Formula; Space group; Functional; Remark; Volume [Å³ per atom]; expt.
cubic RuSrO3; Pm-3m; vdW-DF-C09; doubtful; 12.1; RuSrO3 (Pnma): volume 12.08 Å³/atom (diffraction)